Simulation summary

crystal & symmetry & theory & remark & ΔE$_f$ [eV atom⁻¹] & observed \\
\hline
BaMgF$_2$ & R-3m & PET-MAD-S 1.6 (machine-learned potential) & - & -2.87 & - \\
Ba$_2$ZrNbO$_6$ & Fm-3m & DFT (PBEsol) & - & -3.17 & - \\
YAuInAl4 & P4/mmm & DFT (PBEsol) & - & -0.34 & - \\
CaLiScIn & F-43m & SevenNet-l3i5 (machine-learned potential) & - & -0.24 & - \\
KAuTe & F-43m & RPA@r²SCAN & doubtful: it includes the strain energy of another functional's geometry & -0.43 & - \\
GaN & P42/mnm & vdW-DF3-opt1 & - & -0.57 & GaN (P63mc): formation enthalpy -130 kJ/mol (a quantity whose measured values have been debated) \\
Ag$_2$GeS$_3$ & Cmc2$_1$ & MACE-MPA-0 (machine-learned potential) & - & -0.23 & formation enthalpy -198 kJ/mol, or -0.342 eV/atom (298 K, EMF) \\
CrMoPt$_8$ & P4/m & DFT (r2SCAN) & - & -0.24 & - \\
BaZnGa & P4/nmm & DFT (r2SCAN) & - & -0.38 & - \\
Sr$_3$SnSe$_4$ & Pm-3m & PET-OMAD-S (machine-learned potential) & - & -1.67 & - \\
SrLiZn & P4/nmm & hybrid DFT (HSE06) & doubtful: it relaxed to a cell whose proportions differ from the given one's by over 8% & -0.09 & - \\
Co$_2$Ni$_4$AlGe$_5$ & I4/mmm & optB88-vdW & doubtful: it includes the strain energy of another functional's geometry & -0.08 & - \\
InGaAlAs3 & Cc & DFT (r2SCAN) & - & -0.48 & - \\
CaGaAlS$_4$ & Cmcm & r²SCAN+rVV10 & - & -1.49 & - \\
Sr$_2$TlIO$_6$ & R3 & MACE-MPA-0 (machine-learned potential) & - & -1.72 & - \\
Cs$_2$TeF$_4$Cl$_2$ & I4/mmm & TPSS & doubtful: it includes the strain energy of another functional's geometry & -2.12 & - \\